First-principles data

BiAlSe (P21/m) | rVV10 | enthalpy of formation -0.41 eV/atom
SnPt2Ir (P4/mmm) | r2SCAN+rVV10 | enthalpy of formation -0.25 eV/atom
Hf4Si2CN (P-3m1) | r2SCAN-L | density of states within about 0.2 eV of the Fermi energy 0.359 states/eV per atom
Cd2OS (P3m1), at 0.5 GPa | HSE | calculated direct band gap 0.580 eV
ordered GaP0.4As0.6 (I-4m2) | GFN1-xTB (tight binding) (remark: without LO-TO splitting) | maximum zone-center phonon frequency (no LO-TO splitting) 322 cm⁻¹
MoCu2 (I4/mmm) | r²SCAN | lowest Γ-point phonon frequency excluding acoustic modes (imaginary reported as negative) 153.9 cm⁻¹
SnHfS2Te2 (P3m1) | HSE06+D3(BJ) | enthalpy of formation -0.85 eV/atom
AlTlZnSeTe3 (P1) | r²SCAN (remark: without LO-TO splitting) | maximum zone-center phonon frequency (no LO-TO splitting) 332 cm⁻¹
Li2NaF3 (Immm) | SevenNet-l3i5 (machine-learned potential) | polycrystalline shear modulus in the Voigt-Reuss-Hill approximation 23.53 GPa | Hill-averaged Young's modulus 61.09 GPa | Poisson's ratio (Voigt–Reuss–Hill average) 0.298 | polycrystalline P-wave velocity 5.730 km s⁻¹ | aggregate shear-wave velocity V_S 3.071 km s⁻¹ | Debye temperature derived from elastic moduli 467.6 K
Cu4Zn5 (I4/mmm) | HSE | V/N 13.2 Å³/atom
ZnPt2Sc (I4/mmm), -2.25% uniaxial strain along [100] | HISS | V/N 15.5 Å³/atom
AgNi3N (Pm-3m), +3% biaxial strain in the (001) plane, other dimensions held | PBEsol+DMFT | calculated VBM–CBM gap 0.00 eV
AlPO4 (Cmmm) | r²SCAN | V/N 8.0 Å³/atom [measured: AlPO4 (P3221): volume 12.88 Å³/atom (298 K, diffraction)]
AlBP2 (P3m1), at 5 GPa | PBEsol on HSE06 bands + SOC | one-third of the trace of the electron mobility tensor at 300 K 707.2 cm2/V·s | electron mobility perpendicular to the c axis at 300 K 635.4 cm2/V·s | electron mobility parallel to c at 300 K 850.8 cm2/V·s | hole mobility μ_h at 300 K (averaged over directions) 342.7 cm2/V·s | hole mobility in the ab plane at 300 K 418.1 cm2/V·s | c-axis μ_p at 300 K 192.1 cm2/V·s
LaTeO3F (P-1), -0.5% uniaxial strain along [100] | HSE06+BSE (remark: doubtful) | electron–hole binding energy of the lowest direct excitonic state 1.261 eV | lowest bright exciton energy 3.885 eV | n at 589 nm including e–h interaction 1.917
ordered PtSi0.25Ge0.75 (R3m), on the lattice of Sn4SiGe3 | r²SCAN (remark: doubtful: a control may not isolate what it is meant to, or may not be quite as described; without LO-TO splitting) | maximum zone-center phonon frequency (no LO-TO splitting) 288 cm⁻¹
Cs4ZnP2 (R-3m) | DFT-LDA | V/N 38.7 Å³/atom
RhAsS (Pca21) | GGA-PBEsol | enthalpy of formation -0.72 eV/atom
PtSnS4 (P3m1), 1 + 1 superlattice | DFT-LDA (remark: doubtful: it includes the strain energy of another functional's geometry) | enthalpy of formation -0.51 eV/atom
ScAgCd2 (Fm-3m) | WC | density of states within about 0.2 eV of the Fermi energy 0.454 states/eV per atom | average electron speed at the Fermi level 5.686 10⁵ m/s
ordered MgIn1.5Ga0.5O4 (R-3m), -3.6% biaxial strain in the (11-20) plane, other dimensions held | HSE | calculated VBM–CBM gap 4.06 eV
TeSe2 (R-3m) | r2SCANh (remark: doubtful) | calculated direct band gap 0.553 eV
LaPdP (I41md) | r²SCAN | lowest Γ-point phonon frequency excluding acoustic modes (imaginary reported as negative) 69.95 cm⁻¹
Ag2GeTe3 (Cmc21) | GGA-PBEsol | polycrystalline shear modulus in the Voigt-Reuss-Hill approximation 14.45 GPa | Hill-averaged Young's modulus 39.36 GPa | Poisson's ratio (Voigt–Reuss–Hill average) 0.362 | polycrystalline P-wave velocity 3.301 km s⁻¹ | aggregate shear-wave velocity V_S 1.535 km s⁻¹ | Debye temperature derived from elastic moduli 165.1 K